compound & space group & system & method & result & measured \\
\hline
AgVTeO$_{6}$ & P$\bar{3}$1c & - & PBEsol with ACBN0's U's & average ACBN0 Hubbard U on the p orbitals of the most electronegative anion 7.0 eV & - \\
V2CP MAX phase & P63/mmc & - & DFT (r2SCAN) & atomic volume 11.0 A^3/atom & - \\
Ni4GeB & P21/m & (201) surface, no spin & DFT (r2SCAN) & specific surface energy 1.86 J m⁻² & - \\
high-temperature LaBO$_{3}$ & - & - & DFT (r2SCAN) & atomic volume 12.9 A^3/atom & volume = 12.86 Å³/atom (diffraction) \\
TaBO4 & I41/amd & - & the RPA on formation and cohesion (on r2SCAN's orbitals) & atomisation energy per atom within the random phase approximation (RPA) 6.81 eV/atom; compound formation energy from RPA total energies -2.90 eV/atom & - \\
Tl$_{2}$HgSiSe$_{4}$ (110) surface & I$\bar{4}$2m & - & DFT (r2SCAN) & specific surface energy 0.14 J m⁻² & - \\
Fe$_{2}$P & P$\bar{6}$2m & - & r2SCAN+DMFT at 600 K with a fixed double counting, paramagnetic & band gap of the paramagnetic state from DMFT 0.0 eV; largest DMFT instantaneous on-site magnetic moment (z component) 1.90 μB; largest long-lived local moment along one axis in paramagnetic DMFT 0.87 μB & band gap = 0 eV (metallic, no gap) \\
CuZn2GaTe4 & I-42m & - & DFT (r2SCAN) & formation enthalpy -0.45 eV/atom & - \\
MnFeSi$_{2}$ & P2$_{1}$ & - & r2SCAN+DMFT at 600 K with a fixed double counting, paramagnetic & band gap of the paramagnetic state from DMFT 0.0 eV; largest DMFT instantaneous on-site magnetic moment (z component) 1.85 μB; long-lived local magnetic moment (DMFT) 0.47 μB & - \\
La2O3-type U$_{2}$N$_{3}$ & - & - & DFT (r2SCAN) & atomic volume 13.7 A^3/atom & volume = 13.82 Å³/atom (diffraction) \\
CaC$_{2}$ & I4/mmm & - & AFQMC on cohesion (against r2SCAN) & AFQMC correction to E$_{coh}$ -0.11 eV/atom & - \\
Ga$_{2}$AlN$_{3}$ (100) surface & Cmc2$_{1}$ & - & DFT (r2SCAN) & ionization energy 6.14 eV & - \\
Cd$_{2}$TeSe & P$\bar{4}$m2 & - & HSE06+D3 & theoretical minimum direct band gap 1.42 eV; theoretical band gap including spin-orbit coupling 1.18 eV; density 5.87 g/cm³; energy relative to the most stable decomposition products 15 meV per atom & - \\
KLi$_{2}$(OH)$_{3}$ & Cmcm & - & derived from the RPA on the volume (on r2SCAN's orbitals) & theoretical density from the RPA equilibrium volume 1.949 g/cm³ & - \\
chalcopyrite CdGeP$_{2}$ (103) surface & I$\bar{4}$2d & - & r2SCAN+rVV10 & specific surface energy 0.92 J m⁻² & - \\
AlSiCN & Pmc21 & - & DFT (r2SCAN) & formation enthalpy -0.93 eV/atom & - \\
akimotoite (MgSiO$_{3}$) & - & - & hybrid DFT (HSE06) & theoretical minimum direct band gap 8.25 eV & MgSiO3 (enstatite, Pbca): band gap = 8.8 eV (300 K, normal-incidence specular reflectance) \\
NiPd$_{7}$ & Fm$\bar{3}$m & - & DFT (r2SCAN) & atomic volume 14.5 A^3/atom & - \\
LiAg$_{2}$F$_{4}$ (131) surface & Fddd & - & DFT (r2SCAN) & work function Φ 6.39 eV & - \\
Li3Ni4SbO8 & I4/mmm & - & hybrid DFT (HSE06) & maximum local magnetic moment 1.68 μB; magnetization 0.00 T; energetic preference for ferromagnetism over the lowest-lying alternative ordering -111 meV per magnetic atom & - \\
Ba$_{2}$SiSe$_{4}$ & P2$_{1}$/m & - & r2SCAN+rVV10 & magnetic moment per atom 0.00 μB/atom & - \\
Cr$_{3}$Al & R$\bar{3}$m & - & DFT (r2SCAN) & atomic volume 13.3 A^3/atom & - \\
ThMoTe$_{2}$O$_{9}$ & C2/c & - & DFT (r2SCAN) & atomic volume 15.0 A^3/atom & volume = 14.87 Å³/atom (293 K, diffraction) \\
KIF$_{4}$ & I4/mcm & - & DFT (r2SCAN) & density 3.52 g/cm³; energy relative to the most stable decomposition products 0 meV per atom; cohesive energy 2.98 eV/atom & - \\
La$_{3}$AlS$_{6}$ & Cmc2$_{1}$ & - & DFT (r2SCAN) & magnetic moment per atom 0.00 μB/atom & - \\
Rb$_{2}$AgVSe$_{4}$ & Fddd & - & r2SCAN+rVV10 & bulk elastic modulus 20 GPa & - \\
Ag2GaAlSe4 & I-4 & (110) surface & DFT (r2SCAN) & specific surface energy 0.60 J m⁻² & - \\
Sr2Mn2O5 & Pbam & - & r2SCAN+U & density 5.35 g/cm³; energy relative to the most stable decomposition products -20 meV per atom & - \\
TcNi & P4/mmm & - & DFT (r2SCAN) & magnetic moment per atom 0.28 μB/atom & - \\
Cr$_{9}$FeB$_{6}$ & I4/m & - & DFT (r2SCAN) & G-modulus 199 GPa; E-modulus 467 GPa & - \\
BiRu$_{2}$O$_{6}$ & P$\bar{3}$1m & - & DFT (r2SCAN) & formation enthalpy -1.17 eV/atom & - \\
HfVGe & I4/mmm & (110) surface & DFT-PBEsol & specific surface energy 2.24 J m⁻² & - \\